First-principles data

Within rev-vdW-DF2, BaO (P4/nmm) is found to have a lowest ω_opt(Γ) (< 0 if imaginary) of 112.4 cm^-1.

NbW2Mo3S6Se6 (P-62m, no. 189) (under uniaxial strain of +3% in the [0001] direction) was studied in rev-vdW-DF2, where its E_strain equals 2.020 meV atom⁻¹ and its stress along the uniaxial loading direction (positive for tension) equals 1.242 GPa.

AlB3N4 (C2/m) (-0.5% biaxial strain in the (001) plane) was studied in rVV10 (remark: doubtful: the cell may not be fully relaxed), where its electron band mass equals 0.81 mₑ.

Within r2SCAN, BaSrHf2O6 (P4/mmm, no. 123) (uniaxial strain ∥ [001]: +1%, transverse dimensions constant) is found to have an E_strain of 1.381 meV atom⁻¹ and a stress along the uniaxial loading direction (positive for tension) of 3.419 GPa.

Sm2Fe17B3 (R-3m) was studied in PBE, where its E_f equals -0.06 eV/atom.

MgNiTi2O6 (R3, no. 146) (biaxially strained by +1% in the (0001) plane) was studied in PBEsol+U, where its total magnetic moment per atom equals 0.20 μB/atom.

Within PBEsol, In5AlSb6 (P-4m2, no. 115) is found to have a ρ of 5.455 g/cc, a mean nearest-neighbor separation of 2.790 Å, an a-axis lattice constant of 4.583 Å, a lattice constant c of 19.30 Å and a mean distance between the antimony site and the 4 closest atoms of 2.800 Å.

Within SCAN, AgAl (P-6m2) (-1.6% biaxial strain in the (0001) plane) is found to have a mean atomic volume of 15.9 Å³ per atom. When unstrained AgAl (R-3m) is measured, the volume is 17.18 Å³/atom (diffraction).

Within MS2, CsPbI3 (Pm-3m, no. 221) is found to have an E_f of -1.17 eV/atom. Measurements on CsPbI3 (Pnma) find a formation enthalpy of -538.9 kJ/mol (solution calorimetry in DMSO).

Au2AsPO8 (C2, no. 5) was studied in PBEsol, where its calculated energy band gap equals 1.58 eV.

Within PBEsol, Ba2ZrTiO6 (P4/mmm, no. 123) (16 GPa) is found to have a mean atomic volume of 12.7 Å³ per atom.

Within PBE, ordered PtIn1.5Ga0.5 (P-4m2, no. 115) (3 GPa) is found to have an a-axis lattice constant of 4.445 Å, a lattice constant c of 6.329 Å, a ρ of 10.68 g/cc, a mean nearest-neighbor separation of 2.714 Å, a minimum first-shell coordination distance d_min of Pt of 2.683 Å and a d_max from Pt to its first coordination shell of 2.775 Å.

Within PET-OMAD-S (machine-learned potential), SrCaAsI (Pmm2, no. 25) is found to have a mean atomic volume of 43.2 Å³ per atom.

Ba3HfTi2O9 (Cmmm, no. 65) (under uniaxial strain of -1% in the [100] direction) was studied in MACE-MPA-0 (machine-learned potential), where its mean atomic volume equals 13.6 Å³ per atom.

TaPtSi2 (Pmn21, no. 31) was studied in PET-OMAD-S (machine-learned potential), where its bulk modulus K equals 197 GPa.

Within r2SCAN, Ta3AlC2 MAX phase (under uniaxial strain of +1% in the [0001] direction) is found to have a mean atomic volume of 13.3 Å³ per atom. Experimentally, unstrained Ta3AlC2 (P63/mmc) has a volume of 13.18 Å³/atom (293 K, diffraction).

ZrWN2 (P-6m2, no. 187) was studied in PBEsol, where its mean atomic volume equals 10.8 Å³ per atom.

Within PBE, Sr4HgCdGe2 (R-3m, no. 166) (4 GPa) is found to have a calculated energy band gap of 0.00 eV.

Within GFN1-xTB (tight binding), W3MoS4Se4 (Pmm2, no. 25) (1 GPa) (remark: doubtful: it relaxed to a cell whose proportions differ from the given one's by over 8%) is found to have a mean atomic volume of 17.7 Å³ per atom.

ordered AlP0.75As0.25 (Amm2, no. 38) was studied in WC, where its direction-averaged hole mass mh (harmonic mean) equals 0.298 mₑ.

Within MACE-MPA-0 (machine-learned potential), AlInO3 (R3c, no. 161) (uniaxial strain ∥ [11-20]: -4.5%, transverse dimensions constant) is found to have a lowest ω_opt(Γ) (< 0 if imaginary) of 145.1 cm^-1.

Within PBE, Zn5SSe2Te2 (R3m, no. 160) is found to have an E_f of -0.58 eV/atom.

A sheet of Sc2Te3 was studied in HSE06, where its calculated energy band gap equals 1.33 eV.

Ge3N4 (P31c) was studied in PBE+D3, where its electron band mass equals 0.25 mₑ.

Within PBE+D3(BJ), Ga2TeSe (P-3m1) is found to have a direction-averaged hole mass mh (harmonic mean) of 0.134 mₑ, an isotropic shear modulus μ (Hill approximation) of 18.18 GPa, a Young's modulus (Voigt–Reuss–Hill average) of 45.17 GPa, a C11 of 80.63 GPa and a C12 of 21.27 GPa.

TiO2 (P42/nmc, no. 137) was studied in LDA, where its mean atomic volume equals 9.4 Å³ per atom. As measured, TiO2 (P42/mnm) has a volume of 10.41 Å³/atom (diffraction).

ZrPtS4 (P2/m, no. 10) was studied in HSE03, where its calculated energy band gap equals 1.07 eV.

Within PBE, pyrite-type PdSe2 (biaxially strained by +0.8% in the (111) plane) is found to have a near-Fermi-level density of states (DOS, window half-width ≈ 0.4 eV) of 0.569 states/eV per atom, an E_strain of 0.719 meV atom⁻¹ and a half-trace of the in-plane stress tensor (compression negative) of 0.837 GPa.

Within rSCAN, La2ScBiO6 (Fm-3m, no. 225) (remark: doubtful: it includes the strain energy of another functional's geometry) is found to have an E_f of -2.71 eV/atom.

Within PBEsol, ordered AlP0.375As0.625 (R3m, no. 160) is found to have an E_f of -0.48 eV/atom.

Within PET-OMat-S (machine-learned potential), cubic double perovskite Ba2ZnWO6 is found to have a mean atomic volume of 14.1 Å³ per atom. When it is measured, the volume is 13.37 Å³/atom (diffraction).

Sn3PbSeS3 (Imma) was studied in rVV10 (remark: doubtful: it includes the strain energy of another functional's geometry), where its E − E(P4/mmm ordering) equals -5.079 meV atom⁻¹.